First-principles data

Task: estimate the r2SCAN+rVV10 result for trigonal ZrHg₃Cd₅ in P31m, trigonal.
Answer: magnetization M 0.0 μB/atom

Task: estimate the r2SCAN+rVV10 result for trigonal Zn₂AlAsSe₂ in P3m1, trigonal.
Answer: magnetization M 0.0 μB/atom

Q: What does DFT-r2SCAN give for monoclinic BaTi(AsO₄)₂ in C2/m, monoclinic?
A: The magnetization M is 0.0 μB/atom.

Task: estimate the DFT-HSE06 result for orthorhombic ZnSiAs₂ in Pna2₁, orthorhombic.
Answer: calculated energy band gap 1.7 eV
When ZnSiAs2 (I-42d) is measured, the band gap is 1.7 eV.

Q: What does DFT-r2SCAN give for TiNb2 in P-3m1 (remark: the magnetic order is undecided)?
A: The magnetization M is 0.0 μB/atom.

Q: What does DFT-PBE give for NbCrGe in P-62m?
A: The calculated energy band gap is 0.0 eV.

Q: What does DFT-r2SCAN give for trigonal Ba₂Tl₃Ga in P3m1, trigonal?
A: The average volume per atom is 33 Å³/atom.

Q: What does r2SCAN+rVV10 give for tetragonal Li₂ZnCl₄ in I4̄2m, tetragonal?
A: The enthalpy of formation is -1.8 eV atom⁻¹.

Q: What does DFT-r2SCAN give for rhombohedral Sr₂ThMn₂As₄ in R3̄m, rhombohedral?
A: The m_e* is 0.64 mₑ.

Q: What does DD-r2SCANH with spin-orbit coupling give for kyawthuite (BiSbO₄)?
A: The DD-r²SCANH E_g(min. direct) − E_g(fundamental) is 0.09 eV.

Q: What does r2SCAN+rVV10 give for tetragonal KAgI₂ in I4/mcm, tetragonal?
A: The average volume per atom is 33 Å³/atom.

Q: What does r2SCAN+rVV10 give for monoclinic SbOBr in P2₁, monoclinic?
A: The calculated energy band gap is 2.4 eV.